Calculated properties

At the r2SCAN level, NbTaV₅ in P-1 shows an average volume per atom of 14.7 A^3/atom.

At the PBEsol level, YbF3 in Pnma shows an average volume per atom of 11.9 A^3/atom. As measured, YbF3 (Pnma) has a volume of 11.68 Å³/atom (diffraction).

At the vdW-DF3-opt2 level, Ge₂NiPtSi₂Zr₄ in Cm shows an average volume per atom of 16.9 A^3/atom.

According to SG4, tin(IV) oxide in P6₂22 has an average volume per atom of 22.8 A^3/atom. As measured, SnO2 (P42/mnm) has a volume of 11.92 Å³/atom (diffraction).

At the PET-OMat-S (machine-learned potential) level, CGa₃NP₂Si in Pm shows an average volume per atom of 15.4 A^3/atom.

At the PBEsol level, AlGaNi₄ScTi in Imm2 shows an average volume per atom of 13.5 A^3/atom.

According to r2SCAN, AlIn₂P₂Sb in Cm has an average volume per atom of 26.7 A^3/atom.

According to PET-MAD-S 1.6 (machine-learned potential), AlCsTe₂ in I4/mcm has an average volume per atom of 37.6 A^3/atom.

According to PET-MAD-S 1.6 (machine-learned potential), NaGeBiTe3 in Cm has an average volume per atom of 31.1 A^3/atom.

At the HSE06 level, F₁₈Li₆SiSn₂ in P3 shows an average volume per atom of 11.2 A^3/atom.

At the SOGGA11 level, Mg₃Zr₄ in I4/mmm shows an average volume per atom of 24.0 A^3/atom.

At the r2SCAN level, Co₆TaW in Pmm2 (remark: doubtful) shows an average volume per atom of 11.8 A^3/atom.

At the r2SCAN+D3(BJ) level, Sc8Se6Te3S3 in P2/m shows an average volume per atom of 25.1 A^3/atom.

According to HSE06+D3, I₆Li₂Pd in P-31m has an average volume per atom of 33.6 A^3/atom.

According to PET-MAD-S 1.6 (machine-learned potential), Cs2Rb2OAt2 in I4/mmm has an average volume per atom of 47.3 A^3/atom.

At the r2SCAN level, Y4NiPd3Si2 in Cm shows an average volume per atom of 19.5 A^3/atom.

According to LDA, CaOS in Imm2 has an average volume per atom of 17.0 A^3/atom.

At the r2SCAN level, Y2Au2Sn in P42/mnm shows an average volume per atom of 23.3 A^3/atom.

At the CHGNet 0.3.0 (machine-learned potential) level, Pb₃Rh₂Sn in Fmm2 shows an average volume per atom of 22.6 A^3/atom.

According to MACE-MPA-0 (machine-learned potential), Co₄HfLi₆Ti₅ in Amm2 has an average volume per atom of 15.2 A^3/atom.

According to PET-OMat-S (machine-learned potential), hafnium diantimonide in I4/mcm has an average volume per atom of 24.4 A^3/atom. Measurements on HfSb2 (Pnnm) find a volume of 24.00 Å³/atom (diffraction).

According to r2SCAN+SOC, molybdenum monophosphide in I4₁md has an average volume per atom of 14.5 A^3/atom. When MoP (P-6m2) is measured, the volume is 14.35 Å³/atom (diffraction).

According to r2SCAN, AgGaS₃Zn in P1 has an average volume per atom of 20.8 A^3/atom.

According to r2SCAN, InPSZn in R3m has an average volume per atom of 22.9 A^3/atom.